Computed values

Pd<sub>3</sub>Ni<sub>3</sub>Ge<sub>2</sub>Si<sub>2</sub> (Cm, monoclinic); PET-OMat-S (machine-learned potential); V/N: 14.4 Å³ per atom
tin magnesium sulfide Sn<sub>3</sub>MgS<sub>4</sub> (Pm-3m, cubic); DFT-LDA; V/N: 21.9 Å³ per atom
Si<sub>4</sub>AsN<sub>3</sub>O<sub>2</sub> (Cc, monoclinic), P1 atomic arrangement with 31% mixed pairs; HSE06 hybrid DFT; V/N: 13.3 Å³ per atom
C<sub>10</sub>H<sub>2</sub>Cl<sub>2</sub>O<sub>2</sub>S<sub>2</sub> (P2<sub>1</sub>/c, monoclinic), 4 GPa; PET-OMat-S+D3(BJ) (machine-learned potential); V/N: 11.6 Å³ per atom; vs observed: C10H2Cl2O2S2 (P21/c) at ambient pressure: volume 14.55 Å³/atom (100 K, diffraction)
CdBH5 (C2/c); SOGGA; V/N: 9.5 Å³ per atom
Pd5GaP (P4/mmm); r2SCAN meta-GGA; V/N: 14.8 Å³ per atom
barium strontium magnesium germanide Ba<sub>4</sub>Sr<sub>3</sub>MgGe<sub>4</sub> (Pm, monoclinic); r2SCAN meta-GGA; V/N: 34.5 Å³ per atom
C<sub>14</sub>H<sub>10</sub>Br<sub>2</sub> (P2<sub>1</sub>/c, monoclinic), 0.5 GPa; MACE-MPA-0+D3(BJ) (machine-learned potential) (remark: doubtful: it relaxed to a cell whose proportions differ from the given one's by over 8%); V/N: 11.3 Å³ per atom; vs observed: C14H10Br2 (P21/c) at ambient pressure: volume 11.83 Å³/atom (293 K, diffraction)